Ta₂PdSb₃ in P4̄m2 by DFT (PBEsol) => volume 20 Å³ per atom
Al₂InP₃ in P6₃22, ε_biax = -2.4% in the (101̄0) plane by GFN1-xTB (tight binding) => volume 18 Å³ per atom
Ta₃WCN₃ in Pm by DFT-LDA => volume 10 Å³ per atom
ScPtNiGa in P6̄m2 by DFT (r2SCAN) => volume 16 Å³ per atom
SrGeTeO₆ in P312 by PET-OMAD-S (machine-learned potential) => volume 14 Å³ per atom [lab value: volume = 13.34 Å³/atom (diffraction)]
BeOsGe in I4mm by hybrid DFT (HSE06) => volume 12 Å³ per atom
MoVS3Te in P3m1 by optB88-vdW => volume 20 Å³ per atom
ScGaAl₂N₄ in Cmmm, under uniaxial strain of -0.75% in the [100] direction by DFT (PBEsol) => volume 9 Å³ per atom
Ga₄NAs₃ in Cm by GFN1-xTB (tight binding) => volume 21 Å³ per atom
Pd, under uniaxial strain of +1.2% in the [110] direction by EAM (force field) => volume 15 Å³ per atom [lab value: unstrained Pd (Fm-3m): volume = 14.71 Å³/atom (diffraction)]
CdPd₂Cu in Fm3̄m by MACE-MPA-0 (machine-learned potential) => volume 16 Å³ per atom
L12 CrNi₃ by WC => volume 11 Å³ per atom